## mercury(II) oxide (HgO) in C2/c, no. 15, Cu dopant on a Hg site (Cu(Hg)), 1 out of 18
r²SCANh results
theoretical largest energy gap near the Fermi level: 1.813 eV
theoretical HOMO-LUMO energy gap ΔEHL: 1.813 eV
total spin moment per cell: 1 μB
max. atomic spin moment ms: 0.689 μB
experimental value: undoped HgO (Pnma): band gap = 1.9 eV (powder)

## WMoSiGe3 in Amm2, no. 38
r²SCAN results
theoretical bandgap energy: 0.00 eV

## LaY2In9 in P4/mmm, no. 123, Sn dopant on an In site (Sn(In)) (site 3 of 4), 1 out of 18
r²SCAN results
substitution energy: 0.14 eV

## HfZrTi2N4 in R-3m, no. 166, Nb dopant on a Hf site (Nb(Hf)), 1 out of 4
rev-vdW-DF2 results
average DOS within approximately ±0.4 eV of the Fermi level: 0.388 states/eV per atom

## Sc3TiIr4 in P4/mmm, no. 123, (110) surface plane, 8.7 Å thick layer
PBEsol results
average DOS within approximately ±0.2 eV of the Fermi level: 0.660 states/eV per atom

## SrCaSn2Te4 in P2/m, no. 10, neutral Te vacancy (V(Te)) (next to 2 Ca, 3 Sn and 1 Sr), 32-atom simulation cell, with respect to the elemental phases
LDA results
remark: doubtful: it includes the strain energy of another functional's geometry
formation enthalpy: 3.15 eV

## ZrTa2C in Cmmm, no. 65
HSE06 results
theoretical bandgap energy: 0.00 eV

## YbAl2Si2 in P-3m1, no. 164, (11-20) surface plane, 16.5 Å thick layer
r²SCAN results
γ_surf: 1.13 J m⁻²

## CuInGa3 in P2_1/m, no. 11
r²SCAN results
cell length a: 6.348 angstrom
unit cell dimension b: 3.938 angstrom
lattice parameter c: 7.626 angstrom
D_calc: 7.238 g/cm3
average distance from each atom to its closest neighbor: 2.572 angstrom
lattice angle β of the conventional cell: 111.1 deg

## ZrNiSi in I4/mmm, no. 139, (001) surface plane, 19.4 Å thick layer
vdW-DF-C09 results
electron work function: 2.56 eV

## Ge7Si2C3 in Cm, no. 8
r²SCAN+SOC results
average DOS within approximately ±0.4 eV of the Fermi level: 0.045 states/eV per atom

## YMnAlS4 in Imma, no. 74, Sn dopant on an Al site (Sn(Al)), 1 out of 4
r²SCAN results
remark: not the ground state
cell length a: 7.517 angstrom
unit cell dimension b: 7.656 angstrom
lattice parameter c: 10.69 angstrom
mean distance between the dopant and its 4 nearest neighbours: 2.540 angstrom
change in cell volume per atom: 2.794 %

## CrW5Os2S8 in P1, no. 1
PBEsol results
K0: 182 GPa

## Cs2TaF2Br4 in C2/m, no. 12, (110) surface plane, 18.3 Å thick layer
r²SCAN results
γ_surf: 0.07 J m⁻²

## Sr2LaAg6 in P6/mmm, no. 191, (10-10) surface plane, 21.3 Å thick layer
HISS results
remark: doubtful: it includes the strain energy of another functional's geometry
γ_surf: 0.69 J m⁻²

## RbFe2Te3 in C222_1, no. 20
HSE06 results
max. atomic spin moment ms: 3.483 μB

## La2Ni3IrGe4 in P4mm, no. 99, neutral Ir-on-Ni antisite (Ir(Ni)) (5-fold site), 30-atom simulation cell, with respect to the elemental phases
r²SCAN+rVV10 results
formation enthalpy: -0.27 eV

## B-vanadium(V) oxide in C2/c, no. 15
r²SCAN results
theoretical bandgap energy: 1.56 eV
experimental value: V2O5 (Pmmn): band gap = 2.2 eV (indirect)

## LiAuC2 in P-6m2, no. 187
HSE06 results
theoretical bandgap energy: 1.91 eV

## Pt3TeSSe4 in P3m1, no. 156
r²SCAN+rVV10 results
average DOS within approximately ±0.4 eV of the Fermi level: 0.230 states/eV per atom

## LuCuO3 in Pnma, no. 62, (100) surface plane, 12.2 Å thick layer
HSE06 results
average distance from each atom to its closest neighbor: 1.895 angstrom
distance between the top and bottom atomic planes of the slab: 11.01 angstrom
shortest interatomic distance d_min: 1.797 angstrom

## CsKCd2P2 in C2/m, no. 12
AM05 results
conduction-band effective mass: 0.05 m_0

## K2PbSeTe in P2_1/m, no. 11, (010) surface plane, 6.8 Å thick layer
HSEsol results
theoretical Eg (direct): 2.517 eV

## Ca2MgCu4 in I4/mcm, no. 140
LDA results
average DOS within approximately ±0.4 eV of the Fermi level: 0.474 states/eV per atom

## Co6Al5Ge in Cmmm, no. 65, (010) surface plane, 6.0 Å thick layer
PET-OMat-S (machine-learned potential) results
γ_surf: 1.89 J m⁻²

## ordered ZnS0.6Te0.4 in Cm, no. 8, neutral Te vacancy (V(Te)) (site 2 of 2), 30 atoms per supercell
HSE06 results
average displacement of first-nearest-neighbor atoms away from the defect site: -0.298 angstrom
maximum change in position of a host atom: 0.637 angstrom

## ordered Sr0.5Ca0.5Ag3 in Pmm2, no. 25
MS1 results
remark: doubtful: it includes the strain energy of another functional's geometry
formation energy: -0.20 eV/atom

## Cs2AuMnBr6 in I4/mmm
PET-OMat-S (machine-learned potential) results
formation energy: -1.20 eV/atom

## LiAlP2S6, Te dopant on a P site (Te(P)) in a sheet, 1 out of 8
optB88-vdW results
E_vac − E_CBM: 5.13 eV

## MgCdZnS3 in P6_3mc, no. 186, (10-10) surface plane, 6.9 Å thick layer
HSE06 results
theoretical bandgap energy: 1.30 eV

## TaNb11, (001) slab, approximately 15 Å thick, with W on the outermost Nb sites
vdW-DF3-opt1 results
average DOS within approximately ±0.2 eV of the Fermi level: 1.495 states/eV per atom

## Ru2NiAgAl6 in C2, no. 5, Si dopant on an Al site (Si(Al)) (site 4 of 6), 1 out of 18
PET-OMat-S (machine-learned potential) results
substitution energy: 0.99 eV